Task: estimate the r2SCAN result for the (001) surface of SrLa4Se5 [#139] (15.1 Å slab).
Answer: surface energy per unit area 0.55 J/m2

Experimentally, SrTiO3 (cubic perovskite, Pm-3m) has an ionisation energy of 7.5 eV ((001) face, photoelectron spectroscopy).
Task: estimate the r2SCAN result for the (10-11) surface of SrTiO3 [#148] (8.9 Å slab).
Answer: valence band maximum below the vacuum level 4.78 eV

Q: What does LDA give for Ti3Se2 [I4/mmm]?
A: The V/N is 17.7 Å3/atom.

Q: What does r2SCAN give for Ag substituting for Ti in TiNb3C2As2 [P3m1] (1 in 4)?
A: The ΔE_sub is 5.22 eV.

Q: What does r2SCAN give for HfPtPd2 [#139]?
A: The formation enthalpy is -0.91 eV per atom.

Q: What does HSE06 give for Pd3Se2 [R32]?
A: The electronic DOS in a window of about ±0.4 eV centered on the Fermi energy is 0.293 states/eV per atom.

Q: What does TASK give for the (110) surface of Ta2AuAl [#99] (10.1 Å slab)?
A: The computed band gap E_g is 0.00 eV.

Task: estimate the HSE06 result for Cs2PtF4Cl2 [#139].
Answer: a-axis length 7.111 angstrom, unit-cell edge length c 8.692 angstrom, density 4.592 g/cc, average nearest-neighbor distance ⟨d_NN⟩ 2.345 angstrom and minimum distance between any two atoms 1.953 angstrom

Q: What does HISS give for the (110) surface of MgCN2 [#122] (15.8 Å slab) (remark: doubtful: the cells may differ in a second way, such as a distortion that only some of them made, so their differences needn't come from the stated change)?
A: The valence band maximum below the vacuum level is 7.67 eV.

Q: What does HSE06 give for the S_As defect in CuGa3As2Te2 [#115] (sublattice concentration 1/8) (remark: doubtful: it includes the strain energy of another functional's geometry)?
A: The ΔE_sub is 0.80 eV.

Task: estimate the HSE06 result for the (010) surface of Cs2Cd2SPo2 [C2/m] (11.8 Å film).
Answer: computed band gap E_g 2.09 eV

Experimentally, bulk AgInSe2 (chalcopyrite, I-42d) has a band gap of 1.24 eV.
Task: estimate the r2SCAN result for the (010) surface of orthorhombic AgInSe2 (4.3 Å slab).
Answer: computed band gap E_g 1.96 eV

Q: What does PET-OMAD-S (machine-learned potential) give for Ga5P2As2Sb [Cm]?
A: The incompressibility is 65 GPa.

Q: What does r2SCAN give for Y4BiTe3 [#65]?
A: The V/N is 29.9 Å3/atom.

Task: estimate the r2SCAN result for Ba2Pt2Al [#166].
Answer: a-axis length 4.379 angstrom, unit-cell edge length c 30.12 angstrom, density 6.889 g/cc, average nearest-neighbor distance ⟨d_NN⟩ 2.861 angstrom and minimum distance between any two atoms 2.610 angstrom

Task: estimate the rVV10 result for a (010) film of Sc3Sb2Te (about 12 Å thick ({110} on the underlying cubic axes), with As for the outermost Sb).
Answer: E_vac − E_F 3.98 eV

Q: What does HSE06 give for the (001) surface of RuAl12 [Im-3] (7.5 Å film)?
A: The E_vac − E_F is 3.91 eV.

Task: estimate the PBEsol result for Cu3NiV4O14 [#1] (remark: doubtful: the cell isn't fully relaxed).
Answer: magnetic moment 0.14 μB/atom

Q: What does rev-vdW-DF2 give for the neutral B_i defect in Mg4YPt2 [#136] (calculated in a cell of 28 atoms)?
A: The electronic DOS in a window of about ±0.4 eV centered on the Fermi energy is 0.471 states/eV per atom.

Task: estimate the PBEsol result for Sn substituting for Al in Y2CoAl [P4/mmm] (1 in 8).
Answer: ΔE_sub -0.69 eV

Q: What does HSE06 give for Zr4VIrGa2 [#139]?
A: The electronic DOS in a window of about ±0.4 eV centered on the Fermi energy is 0.466 states/eV per atom.

Q: What does HSE06+D3(BJ) give for PdNb2S6 [C2/m]?
A: The electronic DOS in a window of about ±0.4 eV centered on the Fermi energy is 0.083 states/eV per atom.

Q: What does r2SCAN give for Co3Si4 [#12]?
A: The density is 5.564 g/cc, the average nearest-neighbor distance ⟨d_NN⟩ is 2.289 angstrom, the a-axis length is 10.80 angstrom, the unit-cell edge length b is 3.563 angstrom, the unit-cell edge length c is 4.606 angstrom and the conventional unit cell angle β is 103.2 degrees.

Task: estimate the HSE06 result for the (11-20) surface of CaVB4 [#191] (7.6 Å slab).
Answer: E_vac − E_F 3.41 eV

Q: What does r2SCAN+rVV10 give for the Mn_Zn defect (site 1 of 2) in BeCd3Zn2Te6 [#1] (sublattice concentration 1/4)?
A: The total spin magnetic moment of the cell is 5 μB and the largest local spin magnetic moment μ_spin is 4.479 μB.

Q: What does LDA give for AgNi2AsO6 [#146]?
A: The largest local spin magnetic moment μ_spin is 1.389 μB.

Q: What does PET-OMat-S (machine-learned potential) give for the neutral v_H defect in a sheet of VSe2H (relative to the pure elements, supercell of 48 atoms)?
A: The defect formation energy is -0.25 eV.

Q: What does r2SCAN give for the (10-10) surface of Sc2Fe3Al [#194] (12.9 Å slab)?
A: The electronic DOS in a window of about ±0.2 eV centered on the Fermi energy is 0.841 states/eV per atom, the electron spin polarization in an energy window around E_F is -26.78 % and the largest local spin magnetic moment μ_spin is 2.836 μB.

Task: estimate the PET-MAD-S 1.6 (machine-learned potential) result for a neutral In-on-Pd antisite (site 4 of 4) in Mg2Pd9In [P4/mmm] (24-atom cell, from the pure elements).
Answer: defect formation energy -0.83 eV

Task: estimate the LDA result for HfPdSi2 [#26].
Answer: electronic DOS in a window of about ±0.2 eV centered on the Fermi energy 0.498 states/eV per atom

Q: What does r2SCAN give for Sr2CuGe2 [#12]?
A: The minimum distance between any two atoms is 2.475 angstrom.

Task: estimate the HSE06 result for ZrIrSb [#111].
Answer: V/N 21.4 Å3/atom